According to PBE0, CdZnTe2 (space group P-4m2) has a calculated Eg (direct) of 2.384 eV. At the rev-vdW-DF2 level, a sheet of WSe2 (on the lattice of TiSe2) shows an electronic density of states near the Fermi level (within about 0.2 eV) of 0.406 states/eV per atom. At the r²SCAN level, silicon dioxide (space group P6_322) (biaxial ε∥ = -0.75%, (11-20) plane) shows a calculated Eg (direct) of 6.239 eV. As measured, unstrained SiO2 (P42/mnm) has an optical gap of 8.75 eV (single crystal, 290 K, optical absorption threshold). At the PBEsol level, TaW2Mo (space group P2/m) (-1% strain applied along the [010] axis) shows a longest center-to-vertex distance in the Mo coordination polyhedron of 2.766 Å and an average transverse strain of 0.322 %.